{"compound": "ScIn2Se4", "space_group": "No. 166", "method": "r²SCAN+rVV10", "E_form [eV/atom]": -1.03}
{"compound": "B1 hafnium monocarbide", "system": "spin-restricted", "method": "r2SCAN", "E_form [eV/atom]": -1.10, "experimental value": "HfC (cubic face-centered, Fm-3m): formation enthalpy -55 kcal/mol"}
{"compound": "Y6GaSe3S2", "space_group": "C2/m", "method": "r²SCAN+rVV10", "E_form [eV/atom]": -1.97}
{"compound": "AcNb4O6", "space_group": "No. 123", "method": "r2SCAN", "E_form [eV/atom]": -2.68}
{"compound": "Y3IrO6", "space_group": "No. 148", "method": "HSE06", "E_form [eV/atom]": -2.94}
{"compound": "Mg2V3O8", "space_group": "P63mc", "method": "r²SCAN+U", "E_form [eV/atom]": -2.64}
{"compound": "LaYTe3", "space_group": "No. 62", "method": "HSE06", "E_form [eV/atom]": -1.77}
{"compound": "Sr8Fe3N8", "space_group": "C2/m", "method": "r2SCAN", "E_form [eV/atom]": -0.78}
{"compound": "Sr6Rh5O15", "space_group": "R32", "method": "r2SCAN", "E_form [eV/atom]": -2.00}
{"compound": "Mg2CdTe3", "space_group": "No. 9", "method": "r2SCAN", "E_form [eV/atom]": -0.90}
{"compound": "CuScS2", "space_group": "No. 156", "method": "r2SCAN", "E_form [eV/atom]": -1.50}
{"compound": "β-silicon nitride", "system": "spin-restricted", "method": "r2SCAN", "E_form [eV/atom]": -1.28, "experimental value": "Si3N4 (P63/m): formation enthalpy -828 kJ/mol (powder, 298.15 K, fluorine combustion calorimetry)"}
{"compound": "CrRhGe", "space_group": "P-62m", "method": "r2SCAN", "E_form [eV/atom]": -0.38}
{"compound": "Al8C5N", "space_group": "R-3m", "method": "r2SCAN", "E_form [eV/atom]": -0.21}
{"compound": "CeB12 (cerium dodecaboride)", "space_group": "No. 225", "method": "r2SCAN", "E_form [eV/atom]": -0.26}
{"compound": "tetradymite (Bi2Te2S)", "space_group": "R-3m", "method": "rev-vdW-DF2", "E_form [eV/atom]": -0.30}